Computed values

AcGaO3 (space group Cm)
functional: PBEsol
remark: without LO-TO splitting
top optical phonon: 635 cm-1

LiMg4BiSb2 (lithium magnesium bismuth antimonide) (space group R-3m, #166)
functional: r²SCAN
calculated band gap: 0.66 eV

Ti3B2 (titanium boride) (space group P4/mbm, #127)
functional: r²SCAN
largest atomic moment: 0.87 μB
magnetisation: 0.00 T
size of the spin polarisation at Fermi level: 0.0 %
lead of parallel spins over the best other order: -9 meV per magnetic atom

K-Pt-Tl compound KPtTl (space group Pnma, #62)
functional: r²SCAN
highest vibration at Γ, without the longitudinal shift: 148 cm⁻¹

Cu3O4 (space group Pm-3n)
functional: r²SCAN+rVV10
field gradient Vzz at Cu: -4.30 10²¹ V/m²
asymmetry η of the gradient at Cu: 0.00
quadrupole resonance frequency of ⁶³Cu: 11.44 MHz
quadrupole coupling of ⁶³Cu: 22.87 MHz

Ca-Mg-Ag compound CaMgAg2 (space group P4/mmm, #123)
functional: r²SCAN
net moment: 0.00 μB/atom

rubidium germanium chloride (RbGeCl3) (space group R3c, #161)
functional: r²SCAN
volume: 31.3 Å³/atom
observed: RbGeCl3 (P21/m): volume = 30.86 Å³/atom (diffraction)

HgCl (space group I4/mmm)
functional: the Bethe-Salpeter equation (on r²SCAN's bands)
binding energy of the lowest singlet exciton by the Bethe-Salpeter equation: 0.590 eV
height of the first bright exciton above the lowest singlet: 0.000 meV
separation of the lowest singlet from the first that isn't dark: 0.000 meV
total oscillator strength of the first bright exciton: 13.19 per nm³
best-polarised oscillator strength of the first bright exciton: 39.6 per nm³
height of the lowest singlet exciton above the lowest triplet: 516.1 meV

Dy2OS2 (space group P21/c)
functional: r²SCAN
shear modulus: 48 GPa
Young's modulus: 124 GPa

magnesium metagermanate (MgGeO3) (space group R32, #155)
functional: r²SCAN
mean electron mass: 0.34 m_e

CsPd5BiS2 (cesium palladium bismuth sulfide) (space group I4mm, #107)
functional: r²SCAN+rVV10
volume: 20.4 Å³/atom

GaTeCl (space group Pnnm, #58)
functional: HSE06+D3
energy of formation: -0.83 eV/atom

ScRhO3 (space group R3c)
functional: r²SCAN+rVV10
density: 5.91 g/cm³
cohesive energy: 6.12 eV/atom

3R delafossite YCuO2
functional: r²SCAN
density: 5.00 g/cm³
energy above competing phases: 19 meV/atom
cohesive energy: 6.02 eV/atom

Eu2SnCl6 (europium tin chloride) (space group P-3m1, #164)
functional: r²SCAN+rVV10
quadrupole splitting of ¹¹⁹Sn: 0.04 mm/s

MgSb2Te4 (space group R-3m, #166)
functional: rev-vdW-DF2
density: 5.92 g/cm³
energy above competing phases: 9 meV/atom